SrInGaO₄ (Imma)
functional: r²SCAN
formation energy: -2.23 eV per atom

ZrMn₆GaGe₅ (P6̄m2)
functional: HSE
density of states within about 0.4 eV of the Fermi level: 0.299 states/eV per atom
spin polarisation near the Fermi level: -12.82 %
largest spin moment on one atom: 4.033 μB

KNa₂Ag₃O₆ (C2/m)
functional: HSE
calculated smallest direct gap: 2.213 eV

famatinite-type Cu₃AsSe₄, +1.5% biaxial strain in (110), no Poisson relaxation
functional: MACE-MPA-0 (machine-learned potential)
energy relative to the unstrained cell: 3.525 meV/atom
mean in-plane stress, positive in tension: 1.639 GPa

C12H12Br4CuN2 (P-1), -0.8% biaxial strain in the (100) plane
functional: r²SCAN+D3(BJ)
remark: doubtful: a missing or small moment may come from starting with too little spin, or none
calculated band gap: 0.00 eV

VTa₂SiC₄ (R3m)
functional: r²SCAN
volume: 10.0 Å³ per atom

Si₂H₇NS (Cc), biaxially strained by +0.75% in the (001) plane
functional: r²SCAN+rVV10
energy relative to the unstrained cell: 0.134 meV/atom
mean in-plane stress, positive in tension: 0.199 GPa

Ba₂SrO₃ (C2/m), C2-ordered
functional: HSE
volume: 19.8 Å³ per atom

Sc7P3 (P63mc)
functional: r²SCAN
formation energy: -1.08 eV per atom

paraelectric thiourea (thiocarbamide), under an applied pressure of 1.5 GPa
functional: r²SCAN+D3(BJ)
remark: without LO-TO splitting
highest zone-center phonon: 3546 cm⁻¹
experiment: CH4N2S (Pnma) at ambient pressure: highest zone-centre phonon 3377 cm⁻¹ (powder, FTIR transmission)

CdGaAsSe (R3m)
functional: r²SCAN
formation energy: -0.56 eV per atom

Co9AgCu2 (P-1), -1.5% biaxial strain in the (001) plane
functional: GGA-PBEsol
longest distance from Ag to its first shell of neighbours: 2.580 Å
strain normal to the (001) plane: 1.751 %

lead monosulfide (PbS) (Amm2), biaxially strained by +1.5% in the (001) plane
functional: HSE
strain normal to the (001) plane: -0.869 %

TiCoCuNi (F-43m)
functional: PET-OMat-S (machine-learned potential)
formation energy: -0.11 eV per atom

HfSnMo2O10 (P-1)
functional: r²SCAN
remark: doubtful
hole mass (harmonic mean over directions): 2.869 m_e

ordered WS₁.₅Se₀.₅ (Cm), biaxially strained by +2.4% in the (100) plane
functional: DFT-LDA
calculated band gap: 0.60 eV

A15 V₃Pd, +0.5% strain applied along the [111] axis
functional: r²SCAN+D3(BJ)+SOC
density of states within about 0.2 eV of the Fermi level: 1.487 states/eV per atom
energy relative to the unstrained cell: 0.198 meV/atom
uniaxial stress, positive in tension: 0.954 GPa

Mn₂Au₃ (I4/mmm), biaxially strained by +2% in the (001) plane
functional: GGA-PBEsol
lattice constant a: 3.379 Å
lattice constant c: 14.19 Å
density: 14.37 g/cm³
mean distance to the nearest neighbour: 2.738 Å
shortest distance from Mn to its first shell of neighbours: 2.727 Å
longest distance from Mn to its first shell of neighbours: 3.379 Å

Ba₂BiTaO₆ (Amm2)
functional: MACE-MPA-0+D3(BJ) (machine-learned potential)
lowest optical phonon at the zone centre (negative if imaginary): 26.62 cm⁻¹

Ga₃BN₂As₂ (Pm)
functional: GGA-PBEsol
volume: 14.4 Å³ per atom

2H-germanium, +4.5% biaxial strain in (112̄0), no Poisson relaxation
functional: MS-PBEl
remark: doubtful: the result may have an error that comes from the set-up or the analysis
energy relative to the unstrained cell: 49.65 meV/atom

V2TiReS8 (Pmm2), Pmm2 order with 0% unlike pairs
functional: rVV10
density of states within about 0.4 eV of the Fermi level: 0.378 states/eV per atom
spin polarisation near the Fermi level: -24.07 %
largest spin moment on one atom: 0.831 μB
energy relative to the Pmm2 order with 57% unlike pairs: 5.425 meV/atom

TaRh₄Al₅ (P4/mmm)
functional: BLYP
density of states within about 0.2 eV of the Fermi level: 0.305 states/eV per atom

In5GaN3As3 (P3m1), at 20 GPa
functional: DFT-LDA
density of states within about 0.4 eV of the Fermi level: 0.265 states/eV per atom